With r²SCAN, we obtain for Al3Ga5NSb7 [Pmm2] a volumetric mass density of 5.125 g/cc, a mean nearest-neighbour distance of 2.480 Å, an a of 4.204 Å, a unit-cell edge length b of 8.505 Å, a length of lattice vector c of 11.74 Å and an average distance from the N site to its 4 nearest neighbors of 2.155 Å.
Calculations on Nb2CSe2 [R-3m] (initial space group C2/m) with r2SCAN+D3(BJ) yield a volumetric mass density of 6.842 g/cc, a mean nearest-neighbour distance of 2.391 Å, an a of 3.321 Å, a length of lattice vector c of 27.11 Å and a shortest distance between niobium and a neighbouring atom of 2.241 Å.
With r²SCAN, we obtain for Ga2HgFeSr [P4/mmm] (remark: not the ground state; doubtful) a volumetric mass density of 7.432 g/cc, a mean nearest-neighbour distance of 2.542 Å, an a of 4.605 Å, a length of lattice vector c of 5.093 Å and an average distance from the Fe site to its 6 nearest neighbors of 2.384 Å.
With r²SCAN, we obtain for HgRb4P2 [R-3m] a volumetric mass density of 3.561 g/cc, a mean nearest-neighbour distance of 3.003 Å, an a of 5.926 Å, a length of lattice vector c of 27.80 Å and an average first-shell bond length around the Rb site of 3.797 Å.
With r²SCAN, we obtain for AlB3Sb4 [R3m] a volumetric mass density of 5.464 g/cc, a mean nearest-neighbour distance of 2.323 Å, an a of 3.853 Å, a length of lattice vector c of 38.74 Å and an average first-shell bond length around the Sb site of 2.327 Å.
Calculations on SnAl2O4 [Cmcm] with PBEsol yield a volumetric mass density of 5.348 g/cc, a mean nearest-neighbour distance of 1.986 Å, an a of 2.989 Å, a unit-cell edge length b of 9.892 Å, a length of lattice vector c of 9.940 Å and an average distance from the Sn site to its 6 nearest neighbors of 2.496 Å.
Calculations on Mo5TiTa2 [I4/mmm] with r²SCAN yield a volumetric mass density of 11.46 g/cc, a mean nearest-neighbour distance of 2.744 Å, an a of 4.505 Å, a length of lattice vector c of 12.70 Å and an average distance from the Ti site to its 8 nearest neighbors of 2.741 Å.
With r²SCAN, we obtain for CaGeSe2O8 [R-3m] a volumetric mass density of 4.054 g/cc, a mean nearest-neighbour distance of 1.765 Å, an a of 5.656 Å, a length of lattice vector c of 17.68 Å and an average distance from the Se site to its 4 nearest neighbors of 1.655 Å.
With r2SCAN+D3(BJ), we obtain for simple cubic phosphorus a volumetric mass density of 3.648 g/cc, a mean nearest-neighbour distance of 2.416 Å, an a of 2.416 Å and a shortest distance between phosphorus and a neighbouring atom of 2.416 Å. Measurements on P (white (cubic), I-43m) find a density of 1.82 g/cm³.
With PBEsol, we obtain for InLaTeSe [R3m] a volumetric mass density of 5.841 g/cc, a mean nearest-neighbour distance of 3.112 Å, an a of 4.423 Å, a length of lattice vector c of 23.17 Å and an average distance from the La site to its 6 nearest neighbors of 3.094 Å.
Calculations on Ni6CrAs [P4/mmm] with r²SCAN yield a volumetric mass density of 8.858 g/cc, a mean nearest-neighbour distance of 2.508 Å, an a of 3.564 Å, a length of lattice vector c of 7.072 Å and an average distance from the As site to its 12 nearest neighbors of 2.511 Å.
Calculations on AuYTe2 [R-3m] with r²SCAN yield a volumetric mass density of 7.807 g/cc, a mean nearest-neighbour distance of 3.048 Å, an a of 4.409 Å, a length of lattice vector c of 20.51 Å and an average distance from the Y site to its 6 nearest neighbors of 3.104 Å.
With r²SCAN, we obtain for lanthanum chromium oxide (LaCrO3) [Pnma] (remark: not the ground state) a volumetric mass density of 6.689 g/cc, a mean nearest-neighbour distance of 2.072 Å, an a of 5.514 Å, a unit-cell edge length b of 7.791 Å, a length of lattice vector c of 5.522 Å and an average distance from the Cr site to its 6 nearest neighbors of 1.990 Å. When LaCrO3 (Pnma) is measured, the density is 6.65 g/cm³ (theoretical full density) and a = 5.483, b = 7.769, c = 5.507 Å (orthorhombic perovskite, 300 K, Pnma setting, powder XRD, on the paper's own axes).
Calculations on CuNaS [Cmcm] with PBEsol yield a volumetric mass density of 3.735 g/cc, a mean nearest-neighbour distance of 2.496 Å, an a of 3.872 Å, a unit-cell edge length b of 6.705 Å, a length of lattice vector c of 8.123 Å and an average distance from the Na site to its 2 nearest neighbors of 3.018 Å.
Calculations on AlIr3 [I4/mcm] with PBEsol yield a volumetric mass density of 18.02 g/cc, a mean nearest-neighbour distance of 2.527 Å, an a of 5.227 Å, a length of lattice vector c of 8.141 Å and an average distance from the Ir site to its 12 nearest neighbors of 2.726 Å.
Calculations on Zn3Ni2W [P4/mmm] with r²SCAN yield a volumetric mass density of 10.90 g/cc, a mean nearest-neighbour distance of 2.517 Å, an a of 2.668 Å, a length of lattice vector c of 10.64 Å and an average distance from the W site to its 12 nearest neighbors of 2.756 Å.
Calculations on manganese difluoride (MnF2) [I4/mmm] with PBEsol yield a volumetric mass density of 4.540 g/cc, a mean nearest-neighbour distance of 2.227 Å, an a of 3.629 Å, a length of lattice vector c of 5.161 Å and an average distance from the Mn site to its 8 nearest neighbors of 2.227 Å. Experiment gives MnF2 (P42/mnm) a density of 3.98 g/cm³ (given as specific gravity).
Calculations on Mg6MnAs2 [P-62m] with r²SCAN yield a volumetric mass density of 3.220 g/cc, a mean nearest-neighbour distance of 2.777 Å, an a of 7.196 Å, a length of lattice vector c of 4.032 Å and an average first-shell bond length around the Mg site of 3.079 Å.
Calculations on Cu8Co3 [C2/m] with PBEsol yield a volumetric mass density of 9.352 g/cc, a mean nearest-neighbour distance of 2.448 Å, an a of 8.069 Å, a unit-cell edge length b of 3.476 Å, a length of lattice vector c of 8.945 Å and a lattice parameter β (conventional cell) of 104.1 °.
Calculations on Sn2SiGeO8 [I-4m2] with r²SCAN yield a volumetric mass density of 5.844 g/cc, a mean nearest-neighbour distance of 1.754 Å, an a of 6.525 Å, a length of lattice vector c of 6.222 Å and an average distance from the Sn site to its 8 nearest neighbors of 2.189 Å.
Calculations on cubic antiperovskite SnBa3O (-1.5% (001) biaxial strain) with r²SCAN yield a volumetric mass density of 5.669 g/cc, a mean nearest-neighbour distance of 2.929 Å, a minimum distance from O to its nearest neighbors of 2.692 Å, a longest center-to-vertex distance in the O coordination polyhedron of 2.762 Å and a lattice strain perpendicular to the (001) planes of 1.031 %.
Calculations on SnMgS3 [R-3] with r2SCAN+D3(BJ) yield a volumetric mass density of 3.839 g/cc, a mean nearest-neighbour distance of 2.518 Å, an a of 6.424 Å, a length of lattice vector c of 17.37 Å and an average distance from the Mg site to its 3 nearest neighbors of 2.518 Å.
Calculations on NiRu3W2 [Cm] with r²SCAN yield a volumetric mass density of 14.47 g/cc, a mean nearest-neighbour distance of 2.623 Å, an a of 8.958 Å, a unit-cell edge length b of 2.723 Å, a length of lattice vector c of 7.555 Å and a lattice parameter β (conventional cell) of 114.7 °.
With r²SCAN, we obtain for PdCoAs [P4/nmm] a volumetric mass density of 9.709 g/cc, a mean nearest-neighbour distance of 2.353 Å, an a of 3.681 Å, a length of lattice vector c of 6.065 Å and an average distance from the Pd site to its 9 nearest neighbors of 2.773 Å.